Simulation summary

Formula & Space group & Case & Theory & Remark & Result & experiment \\
\hline
tetragonal ScZr$_4$TiSn$_4$ & P4/m & - & DFT-PBEsol & without LO-TO splitting & highest Γ-point phonon frequency 248 cm⁻¹ & - \\
delafossite RhPdO$_2$ & - & under uniaxial strain of -2.4% in the [0001] direction & DFT-r2SCAN & - & lattice constant a 3.073 angstrom; c lattice constant 17.67 angstrom; volumetric mass density 8.320 g/cc; nearest-neighbor distance averaged over all atoms 1.984 angstrom; shortest center-to-vertex distance in the Pd coordination polyhedron 1.971 angstrom; longest Pd–neighbour distance in the first coordination sphere 1.971 angstrom & unstrained RhPdO2 (R-3m): a = 3.021, c = 18.083 Å (powder X-ray diffraction) \\
tetragonal La$_2$Bi$_4$O$_8$BrCl & I4/mmm & - & MACE-MPA-0 (machine-learned potential) & - & elastic tensor component C$_{11}$ 169.3 GPa; elastic tensor component C$_{12}$ 52.54 GPa; elastic tensor component C$_{13}$ 28.25 GPa; elastic tensor component C$_{33}$ 55.90 GPa; elastic tensor component C$_{44}$ -6.49 GPa & - \\
orthorhombic WCoPt$_6$ & Fmmm & - & EAM (force field) & - & modulus of rigidity (Hill average) 60.73 GPa; Young's modulus E in the Hill approximation 168.9 GPa; ν$_{VRH}$ 0.391; polycrystalline P-wave velocity 4.125 km/s; aggregate shear-wave velocity V$_S$ 1.748 km/s; θ$_D$ from the mean sound velocity 239.9 K & - \\
tetragonal Ir$_2$Ni$_4$Sn$_2$C & P4/mmm & - & rSCAN & - & density of states within about 0.2 eV of the Fermi energy 0.614 states/eV per atom & - \\
monoclinic C$_2$N$_4$O$_4$Se$_3$ & C2/c & - & DFT (LDA) & doubtful: it includes the strain energy of another functional's geometry & formation energy 0.13 eV/atom & - \\
triclinic C$_6$H$_{11}$NO$_5$ & P1 & under uniaxial strain of +1.5% in the [010] direction & r²SCAN+D3(BJ) & - & strain energy 0.234 meV/atom; tension-positive uniaxial stress 0.567 GPa & - \\
trigonal Hg$_3$ZnS$_2$Se$_2$ & P3m1 & under uniaxial strain of +0.5% in the [1$\bar{1}$00] direction & DFT-PBEsol & - & strain energy 0.058 meV/atom; tension-positive uniaxial stress 0.193 GPa & - \\
tetragonal ZnScBi & P4/nmm & - & DFT-PBEsol & - & density of states within about 0.2 eV of the Fermi energy 0.608 states/eV per atom & - \\
triclinic Ti$_2$SnSi$_3$C$_6$ & P1 & - & DFT-HSE06 & doubtful: this method may have relaxed the cell to another structure than the given one & theoretical minimum direct band gap 0.870 eV & - \\
orthorhombic Cd$_8$SeTe$_7$ & Pmm2 & - & MACE-MPA-0 (machine-learned potential) & - & atomic volume 35.9 A^3/atom & - \\
tetragonal FeAlGe & P4$_2$/mmc & - & SevenNet-0 (machine-learned potential) & without LO-TO splitting & highest Γ-point phonon frequency 325 cm⁻¹ & - \\
monoclinic MoAu$_5$ & P2/m & (001) plane strained biaxially by +0.8% & PBEsol+DMFT & - & largest long-lived d-shell local moment in the paramagnetic state 2.039 μ_B; largest instantaneous d-electron local moment 2.663 μ_B & - \\
tetragonal CsNaLiNiO$_2$ & I$\bar{4}$m2 & - & DFT-HSE06 & - & highest spin moment of any atom 0.825 μ_B & - \\
monoclinic Ba$_2$Sr$_4$N$_3$H$_3$ & C2/m & (010) plane strained biaxially by +1% & DFT-r2SCAN & doubtful & directionally averaged hole effective mass (harmonic mean) 2.059 m0 & - \\
trigonal ZrCo$_2$As$_2$ & P$\bar{3}$m1 & lattice parameters set to ZrCo$_2$P$_2$ values & DFT-HSE06 & - & density of states within about 0.2 eV of the Fermi energy 0.408 states/eV per atom & - \\